Compound & Space group & Case & experimental value & Method & Remark & Mean atomic volume [A^3/atom] \\
\hline
trigonal TiSnTaS6 & P3m1 & +1% [11-20] uniaxial strain & - & rVV10 & - & 21 \\
rhombohedral ordered Mg0.4Hg0.4Zn0.2Te & R3m & - & - & PET-OMat-S (machine-learned potential) & - & 34 \\
W2RuNi & P4/mmm & - & - & PBEsol & - & 14 \\
monoclinic C4Cl6Ge2O4Ru & P2_1/c & under an applied pressure of 4 GPa & C4Cl6Ge2O4Ru (P21/c) at ambient pressure: volume 22.58 Å³/atom (diffraction) & r2SCAN+D3(BJ) & - & 18 \\
tetragonal Hf2CrIr & P4/mmm & - & - & OFR2 & - & 17 \\
NiAg5In4 & C2/m & +2.4% biaxial strain in the (001) plane & - & r2SCAN & - & 21 \\
rhombohedral Pb7Se3Te4 & R-3m & R-3m ordering, 14% unlike pairs & - & r2SCAN & - & 32 \\
tetragonal Cs3CrO8 & I-42m & - & - & SevenNet-0+D3(BJ) (machine-learned potential) & - & 18 \\
orthorhombic cerium monosilicide (CeSi) & Pnma & +1.6% [010] uniaxial strain & unstrained CeSi (Pnma): volume 24.42 Å³/atom (diffraction) & PBEsol & - & 22 \\
TiTa4Cr5 & P4/mmm & - & - & PET-OMat-S (machine-learned potential) & - & 15 \\
rhombohedral NaRhF6 & R-3 & biaxially strained by +1% in the (0001) plane & - & r2SCAN & doubtful: the cell may not be fully relaxed & 14 \\
SnPb4Se5 & R-3m & - & - & GFN1-xTB (tight binding) & - & 25 \\
cubic Mg6SnSiNF & F-43m & -2.4% [111] uniaxial strain & - & vdW-DF3-opt1 & - & 16 \\
orthorhombic ScBiO4 & Cmmm & under an applied pressure of 2 GPa & - & r2SCAN & - & 13 \\
rhombohedral ordered Hg0.25Zn0.75S0.75Te0.25 & R3m & - & - & PBEsol & - & 23 \\
rhombohedral ordered ZnS0.75Te0.25 & R3m & under an applied pressure of 4 GPa & - & PBEsol & - & 20 \\
rhombohedral Fe2RuB3 & R32 & - & - & PBEsol & - & 9 \\
tetragonal Zr5WZn2 & I4/mmm & - & - & PBEsol & - & 19 \\
FeSi & Pm-3m & -1% uniaxial strain along [001] & - & HSE06 & - & 10 \\
BaMn2As2 & I4/mmm & - & - & CHGNet 0.3.0 (machine-learned potential) & - & 22 \\
tetragonal MgCr2Pd9 & I4/mmm & - & - & PET-OMat-S (machine-learned potential) & not the ground state & 15 \\
tetragonal WCo2Zn & P4/mmm & - & - & SevenNet-l3i5 (machine-learned potential) & doubtful: it relaxed to a cell whose proportions differ from the given one's by over 8% & 13 \\
ScTiPbN & P-3m1 & P-3m1 order with 17% unlike pairs & - & PBEsol & - & 16 \\
cubic NaGdRuH6 & F-43m & - & - & r2SCAN & - & 10 \\